crystal  symmetry  case  theory  remark  result  measured
W2Co  I4/mcm  (101) surface, 3.7 Å film  r2SCAN  -  surface energy 3.5 J/m2  -
tetragonal Zr3GeO8  I-42m, tetragonal  rhenium substituting for zirconium (4-fold site), site fraction 1/12  r2SCAN+rVV10  -  theoretical widest gap near the Fermi level 2.228 eV; theoretical gap between filled and empty levels 0.454 eV  -
NaO2Cl  C2/c  Br substituting for Cl, 1 in 6  PBEsol  -  substitution energy 0.1 eV  -
trigonal KTlAu2Te2(11-20)  P-3m1, trigonal  t_film = 11.6 Å  r2SCAN  -  electron affinity 3.6 eV  -
rhombohedral Ag6Al(11-20)  R-3, rhombohedral  t_film = 3.8 Å  MS0  doubtful  density of states within about 0.2 eV of the Fermi level 0.309 states/eV per atom  -
Ag2In2Sn  P4/mbm  -  OFR2  doubtful: it includes the strain energy of another functional's geometry  formation energy 0.1 eV/atom  -
melilite-type Ba2FeGe2O7  -  gallium substituting for germanium, site fraction 1/8  HISS  -  theoretical gap between filled and empty levels 0.079 eV; net spin moment of the cell 17 μB; largest spin moment on one atom 3.796 μB  -
tetragonal BaPd2PSb  I4/mmm, tetragonal  neutral barium vacancy, 30-site supercell  OFR2  -  density of states within about 0.4 eV of the Fermi level 0.474 states/eV per atom  -
tetragonal Fe3PtNi2(110)  P4/mmm, tetragonal  t_film = 5.5 Å  r2SCAN  -  density of states within about 0.2 eV of the Fermi level 0.673 states/eV per atom; largest spin moment on one atom 3.348 μB  -
tetragonal ordered ZnSn0.5Ge0.5N2  I-4, tetragonal  aluminum substituting for zinc (site 1 of 2), site fraction 1/8  PBEsol  -  substitution energy -1.6 eV  -
tetragonal HfZrAg(110)  I4mm, tetragonal  t_film = 4.5 Å  r2SCAN  -  work function 3.9 eV  -
tetragonal ZrCrB(001)  P4/nmm, tetragonal  t_film = 20.1 Å  HSE06  doubtful: it includes the strain energy of another functional's geometry  surface energy 1.8 J/m2  -
orthorhombic Rb2CoO3(001)  Cmce, orthorhombic  t_film = 13.0 Å  PBEsol  not the ground state  net magnetic moment 0.5 μB/atom  -
trigonal Zr3Se2Te4  P-3m1, trigonal  tantalum substituting for zirconium (next to 6 Te), site fraction 1/12  r2SCAN  -  density of states within about 0.4 eV of the Fermi level 0.302 states/eV per atom  -
NbRu5NiAl5  I-4m2  neutral Al vacancy (site 1 of 3), 24-atom cell  PBEsol  -  density of states within about 0.4 eV of the Fermi level 0.661 states/eV per atom  -
orthorhombic Au2Cu3(001)  Immm, orthorhombic  t_film = 14.6 Å  SG4  -  density of states within about 0.2 eV of the Fermi level 0.301 states/eV per atom  -
Sc3Se2S  Immm  (100) surface, 5.6 Å film  r2SCAN  -  surface energy 1.0 J/m2  -
rhombohedral Rb2AuCl  R-3m, rhombohedral  selenium substituting for chlorine, site fraction 1/7  r2SCAN  -  substitution energy 3.2 eV  -
cubic Hf6InGaN  F-43m, cubic  -  r2SCAN  -  theoretical band gap 0.0 eV  -
monoclinic Ni2Al9  P21/c, monoclinic  neutral nickel vacancy, aluminum-rich, 44 atoms/cell  SG4  doubtful: it includes the strain energy of another functional's geometry  formation energy 0.6 eV  -
RuInO4  P2/c  (001) surface, 5.2 Å film  HSEsol  not the ground state  electron affinity 5.1 eV  -
hexagonal LaLuO3 (lanthanum lutetium oxide)  P63/mmc, hexagonal  -  SevenNet-l3i5 (machine-learned potential)  -  bulk modulus 127 GPa  -
Cd2SnO4  C2/m  -  PBEsol  -  volume 13 Å³/atom  Cd2SnO4 (Pbam): volume 12.51 Å³/atom (diffraction)
triclinic ScSb3Se6  P1, triclinic  neutral selenium vacancy (site 2 of 6), 30-atom host supercell, chemical potentials taken from the elemental phases  PET-OMat-S+D3(BJ) (machine-learned potential)  -  formation energy 1.8 eV  -
rhombohedral RbCeSe2  R-3m, rhombohedral  -  PBEsol  -  net magnetic moment 0.2 μB/atom  -
triclinic ordered GeTe0.25S0.75Se  P1, triclinic  -  PET-MAD-S 1.6+D3(BJ) (machine-learned potential)  -  bulk modulus 15 GPa  -
ZrTiTe3  P21/m  (100) surface, 13.5 Å film  r2SCAN  -  surface energy 0.7 J/m2  -
tetragonal RuPt3  P4/mmm, tetragonal  -  HSE06  -  mean Fermi velocity 4.867 10⁵ m/s  -
CoAg2Cu2  I4/mmm  -  r2SCAN  -  net magnetic moment 0.4 μB/atom  -
ZnInAsSe  R3m  Cd substituting for Zn, 1 in 7  HSE06  doubtful: it includes the strain energy of another functional's geometry  substitution energy 0.1 eV  -
rhombohedral MgSc4AgZn2(11-20)  R-3m, rhombohedral  t_film = 11.9 Å  r2SCAN+SOC  -  theoretical band gap 0.0 eV  -
In2F3  P-1  -  PBEsol  -  lattice constant a 4.417 Å; lattice constant b 5.906 Å; lattice constant c 7.712 Å  -